According to HSEsol, AgYBaSe3 in Cmcm (remark: without LO-TO splitting) has a maximum zone-center phonon frequency (no LO-TO splitting) of 199 cm⁻¹.
According to r2SCAN, Zr3SiO8 in I-42m has an εs of 21.1.
At the r2SCAN level, the (10-10) surface of Li2Pr2Cu15 in R-3m shows a vacuum work function of 3.97 eV.
According to r2SCAN, TiCuIn in Cmcm has a C* of 1, a L* of 75, a colour coordinate a* of 0.00, a CIELAB yellow-blue coordinate b* of 0.0, a minimum plasma frequency over polarization directions of 1.94 eV and an ωp,mid/ωp,max (principal values) of 0.72.
According to r2SCAN, Cu2V2O7 in Fdd2 has a maximum local moment m_max of 0.65 μB, a saturation magnetic polarisation Js of 0.00 T and a ferromagnetic stabilization energy relative to the lowest competing magnetic order of -10 meV per magnetic atom. Experiment gives it an ordered moment of 0.84 μB (for Cu, 5 K, neutron powder diffraction).
According to HSE06, half-Heusler PtTiGe has a calculated band gap of 1.65 eV.
According to r2SCAN, caesium aluminate in Fd-3m (spin-paired calculation) has an atomic volume of 16.8 Å^3/atom. When CsAlO2 (Fd-3m) is measured, the volume is 16.60 Å³/atom (diffraction).
At the Meep, on r²SCAN level, TiHfCN in R3m shows a WGP extinction ratio at 365 nm of 24.1 dB and a pass-axis transmittance of the wire grid at 365 nm of 67 %.
At the r²SCAN+U level, CoSr2TeO6 in P2_1/c shows a density ρ of 6.02 g/cm³ and an energy relative to competing phases of -42 meV/atom.
According to HSE06, ScTe5 in P-1 has a magnetization M of 0.00 μ_B/atom.
According to r2SCAN, Tl2Cs4O(10-10) surface in R-3m has a vacuum work function of 1.81 eV.
According to r2SCAN, scheelite-type YAsO4 in I41/a has a largest principal value of the r2SCAN BTE lattice thermal conductivity tensor at 300 K of 12.98 W m⁻¹ K⁻¹.